Computed values

Experimentally, AuAl2 (Fm-3m) at ambient pressure has a volume of 18.00 Å³/atom (diffraction). Within EAM (force field), purple plague (gold dialuminide) (at 5 gigapascals) is found to have a volume per atom of 18.6 Å³ per atom.

Within rev-vdW-DF2, NbFeSe4 in P2/m, No. 10 is found to have a min. Fe–1NN distance of 2.428 Å and a distance from Fe to its farthest first-shell neighbor of 2.462 Å.

Ga2Al2P3As in Amm2 (+2.4% uniaxial strain along [010], other dimensions held) was studied in GFN1-xTB (tight binding), where its elastic strain energy equals 4.506 meV atom⁻¹ and its tension-positive uniaxial stress equals 2.712 GPa.

VWS2Se2 in P-6m2, No. 187 (keeping the WMoS2Se2 lattice) was studied in DFT-PBE, where its net spin moment equals 0.15 μB/atom.

Within SevenNet-l3i5 (machine-learned potential), GaIn2PAs2 in P3m1, No. 156 (+3% [0001] uniaxial strain) is found to have a volume per atom of 27.1 Å³ per atom.

ZnSnO3 (zinc tin trioxide) in Cm, No. 8 was studied in rigid-ion Morse (force field) (remark: doubtful: it relaxed to a cell whose proportions differ from the given one's by over 8%; without LO-TO splitting), where its highest Γ-point phonon frequency equals 840 cm⁻¹.

Within DFT (r2SCAN), B1 calcium monotelluride (-1% [001] uniaxial strain) is found to have a minimum optical phonon frequency ω_min at the Γ point (imaginary modes negative) of 157.9 cm⁻¹.

AlTaNbMo3 in Cmm2 was studied in DFT (LDA), where its N(E) within ~0.2 eV of E_F equals 0.496 states/eV per atom.